Simulation summary

Experiment gives CdSe (F-43m) an electron mass of 0.119 m_e (film, doped, 10.5 nm, 4.2 K, cyclotron resonance).
Q: What does GLLB-SC give for sphalerite-type CdSe?
A: The electron effective mass m* is 0.10 mₑ.

Q: What does HSE06@PBE give for Ca3PCl3 (No. 221) (-3% biaxial strain in the (001) plane)?
A: The computed energy band gap is 2.66 eV.

Task: estimate the DFT-PBEsol result for K2Li2TeS (No. 74).
Answer: volume per atom 25.4 A^3/atom

Q: What does DFT (LDA) give for MgTiB4 (No. 47)?
A: The bulk modulus is 215 GPa.

Q: What does HSE06@PBE give for K2S (Fm-3m) (at 6 GPa)?
A: The computed energy band gap is 3.93 eV.

Task: estimate the DFT-PBE result for Al2PAs (No. 115) (+2% biaxial strain in the (001) plane, other dimensions held).
Answer: electron effective mass m* 0.30 mₑ

Task: estimate the mBJ result for beta-SrCN2 (No. 166) (-1.6% biaxial strain in the (0001) plane).
Answer: hole effective mass (harmonic mean over directions) 1.020 mₑ

When unstrained ZnS (P63mc) is measured, the shear modulus is 33.3 GPa (single crystal), the Young's modulus is 87.3 GPa (single crystal), the C11 is 122 GPa (single crystal, ultrasonic), the C12 is 59 GPa (single crystal, ultrasonic) and the C13 is 50.9 GPa.
Q: What does DFT-PBEsol give for wurtzite ZnS (P63mc) (+2% biaxial strain in the (0001) plane)?
A: The G_VRH is 33.49 GPa, the Young's modulus E in the Hill approximation is 86.72 GPa, the elastic tensor component C11 is 116.0 GPa, the elastic tensor component C12 is 50.41 GPa and the elastic tensor component C13 is 40.91 GPa.

Q: What does DFT (LDA) give for Al3PAs2 (No. 156) (+2% biaxial strain in the (10-10) plane)?
A: The hole effective mass (harmonic mean over directions) is 0.253 mₑ.

Experiment gives Be (P63/mmc) a density of 1.85 g/cm³ (α) and a = 2.286, c = 3.584 Å (hcp).
Task: estimate the DFT-PBEsol result for Be (No. 194).
Answer: density 1.911 g/cm³, mean nearest-neighbour (NN) spacing 2.206 angstrom, lattice parameter a 2.253 angstrom, lattice parameter c 3.564 angstrom and average distance from the Be site to its 12 nearest neighbors 2.229 angstrom

Q: What does GW (G₀W₀@PBE) give for ScAlN2 (P3m1) (+1.2% biaxial strain in the (0001) plane)?
A: The computed minimum direct band gap is 4.207 eV.

Measurements on unstrained YNi2B2C (I4/mmm) find a resistivity of 50 μΩ cm (polycrystal, 300 K, four-probe).
Q: What does DFT-PBEsol give for YNi2B2C (No. 139) (-2% biaxial strain in the (001) plane)?
A: The electron-phonon resistivity at 300 K is 32.0 μΩ-cm.